{"formula": "Sr3MgZn3", "sg": "No. 63", "xc": "DFT-r2SCAN", "energy of formation [eV per atom]": -0.2}
{"formula": "Gd4AsSe3", "sg": "No. 166", "xc": "DFT-r2SCAN", "energy of formation [eV per atom]": -2.0}
{"formula": "MnIn2F6", "sg": "No. 2", "xc": "r2SCANh", "energy of formation [eV per atom]": -2.7}
{"formula": "Y3AlC", "sg": "Pm-3m", "xc": "r2SCAN+rVV10", "energy of formation [eV per atom]": -0.5}
{"formula": "CaSb3O6", "sg": "No. 148", "xc": "r2SCAN+rVV10", "energy of formation [eV per atom]": -1.7}
{"formula": "tetragonal lanthanum oxyfluoride", "sg": "No. 129", "xc": "DFT-r2SCAN", "energy of formation [eV per atom]": -4.2, "experiment": "LaOF (R-3m): formation enthalpy = -1211 kJ/mol (powder, 298 K, oxide melt drop solution calorimetry)"}
{"formula": "Pd3Ge", "sg": "No. 140", "xc": "r2SCAN+rVV10", "energy of formation [eV per atom]": -0.4}
{"formula": "LaCo2Ga9", "sg": "No. 191", "xc": "DFT-r2SCAN", "energy of formation [eV per atom]": -0.3}
{"formula": "Pd5Al3", "sg": "Pbam", "xc": "DFT-r2SCAN", "energy of formation [eV per atom]": -0.9}
{"formula": "Y3InO6", "sg": "No. 206", "xc": "r2SCAN+rVV10", "energy of formation [eV per atom]": -3.4}
{"formula": "ZrSb", "sg": "P213", "xc": "r2SCAN+rVV10", "energy of formation [eV per atom]": -0.8}
{"formula": "Li5NCl2", "sg": "No. 166", "xc": "rev-vdW-DF2", "energy of formation [eV per atom]": -1.2}
{"formula": "MgCoNi", "sg": "No. 74", "xc": "DFT-r2SCAN", "energy of formation [eV per atom]": -0.1}
{"formula": "Ag2Ga2Te3Se", "sg": "No. 5", "xc": "HSEsol", "energy of formation [eV per atom]": -0.4}
{"formula": "SrSn3S4", "sg": "No. 6", "xc": "r2SCAN+rVV10", "energy of formation [eV per atom]": -1.0}
{"formula": "Cs2PtTe2", "sg": "No. 71", "xc": "r2SCAN+rVV10", "energy of formation [eV per atom]": -1.0}